First-principles data

NdOI [No. 129], nanosheet, 1 layer; HSE06; magnetization M 1.00 μB per atom
Al<sub>4</sub>TaNb<sub>3</sub>O<sub>16</sub> [No. 71]; r2SCAN; average electron effective mass 0.95 mₑ
(11-20)-oriented KMgNiO<sub>6</sub>I surface [No. 149], 10.4 Å film; r2SCAN (remark: doubtful: two programs disagree under PBEsol); magnetization M 0.10 μB per atom
(10-10)-oriented wurtzite Si<sub>0.5</sub>Ge<sub>0.5</sub> surface, 13.5 Å film, hydrogen-capped; AM05; EA 3.42 eV
barium hexafluorostannate (BaSnF₆) [R3̄], (112̄0) surface, 11.4 Å thin film; r2SCAN (remark: doubtful: it includes the strain energy of another functional's geometry); surface energy σ 0.29 J/m²
InGaSeTe [No. 160]; LDA (remark: without LO-TO splitting); highest optical phonon frequency at Γ 258 cm⁻¹
ScNbN2Br2 [Pmm2], sheet, 1 layer; PBE+D3(BJ) (remark: doubtful); E<sub>vac</sub> − E<sub>VBM</sub> 6.89 eV
CdPbSeTe [P3m1], (11-20) surface, 6.9 Å film; PBEsol; surface energy σ 0.19 J/m²
tiemannite (HgSe), (110) slab, 10.9 Å film; HSE06; calculated bandgap energy 1.01 eV [experiment: bulk HgSe (F-43m): band gap 0.0 eV (zero-gap material)]
(11-20)-oriented WMoC surface [No. 156], 4.6 Å film; PET-MAD-S 1.6 (machine-learned potential); surface energy σ 3.35 J/m²
(11-20)-oriented TaWC surface [No. 156], 6.1 Å film; PET-OMAD-S (machine-learned potential); surface energy σ 3.61 J/m²
loellingite FeAs<sub>2</sub>, P-for-As substitution, 25% P; r2SCAN; calculated widest band gap in the vicinity of the Fermi level 0.436 eV; calculated ε(lowest unoccupied) − ε(highest occupied) 0.436 eV [experiment: undoped FeAs2 (marcasite/loellingite type, Pnnm): band gap 0.2 eV (300 to 550 K, thermal gap, from slope Eg/2kT, resistivity vs temperature)]
(010)-oriented WMoGeSi<sub>3</sub> surface [No. 38], 4.6 Å film; WC; work function 4.49 eV
LaYO<sub>2</sub>H<sub>2</sub> [No. 129]; PBE; volume 14.1 A^3/atom
MoSSe [No. 156], neutral vacancy on the Se sublattice (site 2 of 4), 36-atom cell; HSE06@PBE; calculated widest band gap in the vicinity of the Fermi level 0.806 eV; calculated ε(lowest unoccupied) − ε(highest occupied) 0.806 eV [experiment: MoSSe (P3m1): optical gap 1.78 eV (film, 1 layer, 0 K, photoluminescence of the neutral exciton)]
YSc<sub>6</sub>N<sub>7</sub> [No. 12], S-for-N substitution (site 4 of 4), 14.3% S; r2SCAN; cell parameter a 14.49 Å; lattice parameter b 3.287 Å; c-axis lattice parameter 8.085 Å; avg. dopant–NN distance (6 neighbors) 2.508 Å; volumetric strain based on volume per atom 6.981 %
SnSSe [No. 164]; HSE06@PBE; calculated minimum direct band gap 1.710 eV
(101)-oriented Zr<sub>2</sub>Ir surface [No. 140], 8.5 Å film; r2SCAN; average nearest-neighbor distance 2.664 Å; vertical distance between the film's topmost and bottommost nuclei 7.021 Å; shortest interatomic distance 2.634 Å
TaTe<sub>4</sub> [No. 124]; r2SCAN; formation energy from the elements -0.28 eV/atom
ordered In<sub>0.4</sub>Ga<sub>0.6</sub>As [No. 8], neutral interstitial Cu, 30-atom cell; PBE; displacement d<sub>max</sub> of the most displaced host atom 0.086 Å
(11-20)-oriented In<sub>2</sub>Al<sub>3</sub>P<sub>3</sub>As<sub>2</sub> surface [No. 160], 6.1 Å film; PBEsol; EA 4.93 eV
LaWB<sub>4</sub> [No. 65]; r2SCAN; D(E) averaged from about 0.4 eV below to about 0.4 eV above E<sub>F</sub> 0.093 states/eV per atom
(111)-oriented cubic K<sub>2</sub>PtBr<sub>6</sub> surface [No. 225], 18.3 Å film; SCAN; E<sub>vac</sub> − E<sub>VBM</sub> 6.52 eV
(010)-oriented CuGaSSe surface [No. 9], 7.7 Å film; PBEsol; average nearest-neighbor distance 2.265 Å; vertical distance between the film's topmost and bottommost nuclei 6.377 Å; shortest interatomic distance 2.181 Å
ScInGa2O6 [Cm]; MACE-MPA-0 (machine-learned potential); polycrystalline shear wave velocity 3.349 km/s; Θ<sub>D</sub> (elastic) 480.2 K
α-GeS; LDA; calculated bandgap energy 0.98 eV [experiment: band gap 1.8 eV (300 K)]
LiTi<sub>2</sub>O<sub>4</sub> spinel, Cl-for-O substitution, 6.25% Cl; PBEsol; D(E) averaged from about 0.4 eV below to about 0.4 eV above E<sub>F</sub> 0.421 states/eV per atom
TaNiSi [F-43m], (110) surface, 6.0 Å film; PBE (remark: doubtful: it includes the strain energy of another functional's geometry); surface energy σ 1.88 J/m²
HfGeZrTiO<sub>8</sub> [No. 3]; RPBE (remark: doubtful: it includes the strain energy of another functional's geometry); formation energy from the elements -2.68 eV/atom
(001)-oriented Pt2Mo-type VNi<sub>2</sub> surface [No. 71], 7.4 Å film; LDA; surface energy σ 3.28 J/m²
(11-20)-oriented InBP<sub>2</sub> surface [No. 160], 5.4 Å film; PBEsol; E<sub>vac</sub> − E<sub>VBM</sub> 4.29 eV
(100)-oriented ordered Mg<sub>0.8</sub>Zn<sub>0.2</sub>S surface [No. 12], 10.6 Å film; PET-MAD-S 1.6 (machine-learned potential); surface energy σ 1.26 J/m²